First-principles data

[rigid-ion Morse (force field)] MgZn2O3 (space group P3m1), +0.75% biaxial strain in the (0001) plane: average volume per atom = 11.8 Å^3/atom
[PET-OMat-S (machine-learned potential)] HfPtNi2Si4 (space group Pm): average volume per atom = 14.7 Å^3/atom
[PET-OMat-S (machine-learned potential)] LiBiI4 (space group Imma), -0.5% biaxial strain in the (001) plane: average volume per atom = 40.6 Å^3/atom
[GFN1-xTB (tight binding)] bismuth(III) telluride (space group R-3m): average volume per atom = 30.2 Å^3/atom; vs measured: volume = 33.87 Å³/atom (diffraction)
[PET-OMat-S (machine-learned potential)] ZnGaAl (space group R-3m): average volume per atom = 18.5 Å^3/atom
[r²SCAN] anti-NiAs-type niobium mononitride, initialized in the NiAs-type phase: average volume per atom = 11.1 Å^3/atom; vs measured: volume = 10.55 Å³/atom (diffraction)
[PBEsol+U] anatase TiO2 (space group I41/amd), at 8 GPa: average volume per atom = 11.0 Å^3/atom; vs measured: TiO2 (I41/amd) at ambient pressure: volume = 11.17 Å³/atom (diffraction)
[PET-MAD-S 1.6 (machine-learned potential)] PbZrO3 (space group Amm2): average volume per atom = 14.6 Å^3/atom; vs measured: volume = 14.36 Å³/atom (diffraction)